DFT results

formula; symmetry; case; functional; remark; result; expt.
HfSiC2; P3m1; -; r2SCAN meta-GGA; -; static dielectric constant κ 15.1; -
paramelaconite (Cu₄O₃); -; -4.5% biaxial strain in the (001) plane, other dimensions held; DFT (PBE); -; magnetic moment 0.14 μB/atom; -
CuAu-ordered InGaSb2; P-4m2; -0.8% uniaxial strain along [100]; PET-OMat-S (machine-learned potential); without LO-TO splitting; top zone-centre optical mode 193 1/cm; -
HfTa₂NbN₄; Cmmm; -; TPSS; -; calculated bandgap energy 0.00 eV; -
MgCdS₂; P3m1; at 8 GPa; DFT-LDA; -; "a-axis lattice constant 3.901 angstrom; c lattice constant 6.275 angstrom; mass density 4.033 g/cm^3; mean NN distance 2.360 angstrom; min. Cd–1NN distance 2.411 angstrom; distance from cadmium to the furthest atom in its first coordination sphere 2.419 angstrom"; -
TiVP₄O₁₄; P1; -; DFT (PBE); -; magnetic moment 0.05 μB/atom; -
gamma titanium aluminide; -; at 3 GPa; DFT (PBEsol); -; mean atomic volume 15.4 Å³/atom; -
HfSnSe₂Te₂; Pm; -; DFT-LDA; -; DOS near EF (about ±0.2 eV) 0.245 states/eV per atom; -
elpasolite CLLC; -; -; DFT (PBEsol); -; formation enthalpy -2.21 eV per atom; -
FeCo₂CSn; P4/mmm; +1.5% biaxial strain in the (001) plane, other dimensions held; PET-OMat-S (machine-learned potential); -; "energy difference ΔE with respect to the unstrained lattice 7.362 meV atom⁻¹; mean biaxial stress (tension positive) 6.659 GPa"; -
MoSn₂; P6₂22; -; DFT (PBEsol); -; mean atomic volume 19.1 Å³/atom; -
In₅Ga₃; Pmmm; -; DFT (PBE); doubtful: it includes the strain energy of another functional's geometry; formation enthalpy 0.04 eV per atom; -
FeSi; Fm-3m; -; DFT-LDA; not the ground state; magnetic moment 0.52 μB/atom; FeSi (phase not stated): saturation moment per atom 0.1 μB (5 K, disordered alloy, per Fe atom, magnetisation measurements)
ZrS; P4/nmm; -; DFT (PBEsol); -; "DOS near EF (about ±0.2 eV) 0.619 states/eV per atom; average vF 5.427 10⁵ m/s"; -
K2NiF4-type strontium orthotitanate; -; +2% biaxial strain in the (110) plane; DFT (PBE); without LO-TO splitting; top zone-centre optical mode 518 1/cm; unstrained Sr2TiO4 (I4/mmm): highest zone-centre phonon 578 cm⁻¹ (powder, Raman)
cubic lead titanate; -; started as Pm-3m; DFT (PBEsol); -; mean atomic volume 12.0 Å³/atom; PbTiO3 (P4mm): volume 12.68 Å³/atom (298 K, diffraction)